DFT results

r2SCAN+U shifted to the HSE06 gap predicts that NaMgNiAtO₆ (P312) has a zero-frequency electronic refractive index of 1.89, a high-frequency relative permittivity of 3.58, a n(589 nm) of 1.98, a zero-frequency electronic birefringence Δn(0) of 0.210, a birefringence Δn at 589 nm of 0.266 and an absorption threshold for vertical transitions at α = 1 μm⁻¹ of 2.76 eV.
r2SCAN shifted to the HSE06 gap with spin–orbit coupling predicts that calcium lead selenide (CaPb₄Se₅) (I4/mmm) has a zero-frequency electronic refractive index of 4.25, a high-frequency relative permittivity of 18.1, a n(589 nm) of 4.86, a zero-frequency electronic birefringence Δn(0) of 0.521, a birefringence Δn at 589 nm of 0.546 and an absorption threshold for vertical transitions at α = 1 μm⁻¹ of 0.52 eV.
r2SCAN+rVV10 shifted to the HSE06 gap gives C6H6AgClO4 (Cmcm) a zero-frequency electronic refractive index of 1.82, a high-frequency relative permittivity of 3.32, a n(589 nm) of 1.87, a zero-frequency electronic birefringence Δn(0) of 0.120, a birefringence Δn at 589 nm of 0.149 and an Abbe coefficient of 26.
r2SCAN shifted to the HSE06 gap gives AcPuPO₂ (Cmcm) a zero-frequency electronic refractive index of 3.07, a high-frequency relative permittivity of 9.45, a n(589 nm) of 3.02, a zero-frequency electronic birefringence Δn(0) of 0.849, a birefringence Δn at 589 nm of 0.306 and an absorption threshold for vertical transitions at α = 1 μm⁻¹ of 0.85 eV.
r2SCAN+rVV10 shifted to the HSE06 gap gives rubidium potassium copper chloride (RbKCuCl₄) (P2₁/m) a zero-frequency electronic refractive index of 1.73, a high-frequency relative permittivity of 2.98, a n(589 nm) of 1.84, a zero-frequency electronic birefringence Δn(0) of 0.172, a birefringence Δn at 589 nm of 0.303 and an absorption threshold for vertical transitions at α = 1 μm⁻¹ of 2.46 eV.
r2SCAN shifted to the HSE06 gap gives cesium strontium fluoride (Cs₄SrF₆) (R3̄c) a zero-frequency electronic refractive index of 1.50, a high-frequency relative permittivity of 2.25, a n(589 nm) of 1.51, a zero-frequency electronic birefringence Δn(0) of 0.003, a birefringence Δn at 589 nm of 0.003 and an Abbe coefficient of 79.
r2SCAN shifted to the HSE06 gap predicts that Ba5H(BO3)3 (C2221) has a zero-frequency electronic refractive index of 1.75, a high-frequency relative permittivity of 3.07, a n(589 nm) of 1.78, a zero-frequency electronic birefringence Δn(0) of 0.013, a birefringence Δn at 589 nm of 0.013 and an Abbe coefficient of 44.
In experiments on MgGa2Se4 (I-4), the size of the birefringence is 0.048 (at 546 nm, polarizing microscope with Berek compensator). r2SCAN+rVV10 shifted to the HSE06 gap gives MgGa2Se4 (I-4) a zero-frequency electronic refractive index of 2.45, a high-frequency relative permittivity of 5.99, a n(589 nm) of 2.61, a zero-frequency electronic birefringence Δn(0) of 0.011, a birefringence Δn at 589 nm of 0.022 and an Abbe coefficient of 11.
r2SCAN shifted to the HSE06 gap predicts that Ac₂BrF₅ (Immm) has a zero-frequency electronic refractive index of 1.66, a high-frequency relative permittivity of 2.74, a n(589 nm) of 1.67, a zero-frequency electronic birefringence Δn(0) of 0.055, a birefringence Δn at 589 nm of 0.060 and an Abbe coefficient of 57.
r2SCAN shifted to the HSE06 gap gives Cs₃As₅O₉ (P31m) a zero-frequency electronic refractive index of 1.74, a high-frequency relative permittivity of 3.04, a n(589 nm) of 1.78, a zero-frequency electronic birefringence Δn(0) of 0.019, a birefringence Δn at 589 nm of 0.027 and an Abbe coefficient of 29.
r2SCAN+rVV10 shifted to the HSE06 gap gives RbMgPO₄·6H₂O (Pmn2₁) a zero-frequency electronic refractive index of 1.50, a high-frequency relative permittivity of 2.24, a n(589 nm) of 1.51, a zero-frequency electronic birefringence Δn(0) of 0.004, a birefringence Δn at 589 nm of 0.004 and an Abbe coefficient of 85.
r2SCAN shifted to the HSE06 gap gives CoPSe (cobalt phosphoselenide) (P2₁/c) a zero-frequency electronic refractive index of 3.99, a high-frequency relative permittivity of 15.9, a n(589 nm) of 5.11, a zero-frequency electronic birefringence Δn(0) of 0.229, a birefringence Δn at 589 nm of 0.493 and an absorption threshold for vertical transitions at α = 1 μm⁻¹ of 1.58 eV.